First-principles data

Crystal  Symmetry  Case  Theory  Result  lab value
(010)-oriented Cs3AsTe3 surface  P2_1/c, #14  -  r2SCAN+rVV10  surface energy 0.24 J/m2  -
BeB2S4  I-4, #82  temperature: 300, grain: 20  Boltzmann equation in the hybrid HSE06  mean lattice thermal conductivity at 300 K by the Boltzmann equation in HSE06 63.16 W/(m K); lattice thermal conductivity in its worst direction at 300 K by the Boltzmann equation in HSE06 56.18 W/(m K); ratio of the best direction's lattice thermal conductivity to the worst's at 300 K by the Boltzmann equation in HSE06 1.37; mean width of the phonons, as a share of their frequency, at 300 K by the Boltzmann equation in HSE06 0.33 %; share of the lattice thermal conductivity that is tunnelling between modes at 300 K by the Boltzmann equation in HSE06 0.18 %; mean lattice thermal conductivity in HSE06 at 300 K in grains of 20 nm 10.3 W/(m K)  -
sodium cadmium oxide NaCd4O4  I4/m, #87  (310) surface plane  PBEsol  surface energy 0.52 J/m2  -
(201)-oriented Bi2O9Se2 surface  C2/m, #12  -  r2SCAN  surface energy 0.30 J/m2  -
Nd-Bi compound Nd5Bi3  P6_3/mcm, #193  -  r2SCAN+rVV10  formation energy -0.97 eV/atom  -
CuAgB2Se4  P222_1, #17  -  r2SCAN  calculated band gap 1.78 eV  -
magnesium titanium nitride MgTi2N3  C2/m, #12  -  r2SCAN  density 4.68 g/cm³; energy above competing phases 1 meV/atom; cohesive energy 5.94 eV/atom; states at Fermi level 0.29 per eV per atom  -
Ga2Pt2TiZrLi2  R3m, #160  -  r2SCAN  shear modulus 72 GPa; Young's modulus 186 GPa  -
(001)-oriented Cr2SiO5 surface  I4_1/amd, #141  -  r2SCAN  ionization energy 4.89 eV  -
Rb3CuO2F2  Cmcm  (010) surface  r2SCAN+rVV10  surface energy 0.36 J/m2  -
manganese aluminum boride MnAlB4  P6/mmm, #191  -  phonons alone in PBEsol, with the spins held in order, at 300 K  phonon-limited resistivity at 300 K 30.58 μΩ cm; phonon-limited mean free path of electrons at 300 K 5.9 nm  -
LaSb3Te7Se2  R3m, #160  -  r2SCAN  volume 34.0 Å³/atom  -
TaTiPbRbS6  P2_1/m, #11  -  r2SCAN  net magnetic moment 0.00 μB/atom  -
Mg4SiN4  Cmcm, #63  -  r2SCAN  electron mass in the lightest direction 0.27 mₑ; electron mass in the heaviest direction 0.31 mₑ; electrons' distance to the next band at their edge 2.01 eV; electrons' least distance to the next band, among the states near their edge 1.82 eV; distance from the electrons' edge to the other spin's 0.00 eV; hole mass in the lightest direction 0.85 mₑ  -
PtGeO4  Fdd2  temperature: 300, mass of: Pt, mass: 72.6  Boltzmann equation in the hybrid HSE06, with Pt's mass set to 72.6  share of the lattice thermal conductivity that is tunnelling between modes at 300 K by the Boltzmann equation in HSE06, with one element's mass changed 1.13 %; share of the heat-carrying phonons' scattering that is by four-phonon collisions at 300 K by the Boltzmann equation in HSE06, with one element's mass changed 7.0 %; free path beyond which half of the heat is carried at 300 K by the Boltzmann equation in HSE06, with one element's mass changed 91.0 nm; lattice thermal conductivity along a at 300 K by the Boltzmann equation in HSE06, with one element's mass changed 27.81 W/(m K); lattice thermal conductivity along b at 300 K by the Boltzmann equation in HSE06, with one element's mass changed 27.81 W/(m K); lattice thermal conductivity along c at 300 K by the Boltzmann equation in HSE06, with one element's mass changed 48.79 W/(m K)  -
Hf4CN3  P3m1  -  PBEsol  bulk modulus 269 GPa  -
rock-salt MnO  Fm-3m  element: O  harmonic phonons (r2SCAN+U, with PBEsol+U's Born charges)  lowest optical phonon at Γ (negative if imaginary) by r2SCAN+U 240 cm⁻¹; highest phonon at Γ without the LO shift by r2SCAN+U 286 cm⁻¹; lowest phonon among the waves that double the cell (negative if imaginary) by r2SCAN+U 135 cm⁻¹; most imaginary phonon (negative, or 0 if there is none) by r2SCAN+U 0 cm⁻¹; top of the phonon spectrum by r2SCAN+U 532 cm⁻¹; mean phonon frequency by r2SCAN+U 267 cm⁻¹  highest zone-centre phonon = 293.6 cm⁻¹ (rhombohedrally distorted rock salt, type-II antiferromagnetic, single crystal, 4.3 K, inelastic neutron scattering)
titanium manganese gallium germanide Ti3Mn3GaGe2  P-62m, #189  (0001) surface plane  r2SCAN  surface energy 1.96 J/m2  -
thallium copper hafnium sulfide TlCuHfS3  Pnma, #62  -  AMSET without the carriers' screening of phonons (r2SCAN's bands fitted to HSE06's, with spin-orbit coupling)  mobility of electrons at 900 K by AMSET 3 cm²/(V s); peak power factor with electrons at 900 K by AMSET 8.3 μW/(cm K²); Seebeck coefficient with 10¹⁹ electrons per cm³ at 900 K by AMSET -505 μV/K; peak figure of merit with electrons at 900 K for an assumed lattice 0.53; mobility of electrons at 900 K by AMSET along the second-best axis 1 cm²/(V s); rate at which polar phonons scatter electrons in the pure crystal at 900 K 526.5 per ps  -
Pd-Au-Be compound PdAu3Be4  R3, #146  -  r2SCAN  phonon-limited resistivity at 300 K along the best direction in r2SCAN 16.28 μΩ cm; ratio of the highest to the lowest resistivity by direction in r2SCAN 1.17; phonon-limited resistivity at 77 K by Ziman's formula in r2SCAN 2.42 μΩ cm; rise of the phonon-limited resistivity with temperature at 300 K in r2SCAN 0.391 % per K; Drude lifetime of the electrons at 300 K in r2SCAN 7.5 fs; plasma energy in r2SCAN 6.01 eV  -
VOF3  I4_1/a, #88  -  r2SCAN  volume 12.9 Å³/atom  VOF3 (P21/c): volume = 13.02 Å³/atom (183 K, diffraction)
Ag2CdGeS4  Pmn21  temperature: 900, bands: hse06, carriers: holes, doping: 19  AMSET without the carriers' screening of phonons (r2SCAN's bands fitted to HSE06's, with spin-orbit coupling)  mobility of holes at 900 K by AMSET 3 cm²/(V s); mobility of holes at 900 K by AMSET along the second-best axis 2 cm²/(V s); share of polar phonons in the pure crystal's scattering of holes at 900 K 90 %; rate at which polar phonons scatter holes in the pure crystal at 900 K 384.5 per ps; mobility with 10¹⁹ holes per cm³ at 900 K by AMSET 3 cm²/(V s); conductivity with 10¹⁹ holes per cm³ at 900 K by AMSET 4 S/cm  -
scandium beryllium boride Sc2BeB3  P6/mmm, #191  -  r2SCAN  net magnetic moment 0.00 μB/atom  -
Nb5Si3  I4/mcm  (310) surface  r2SCAN  work function 4.02 eV  -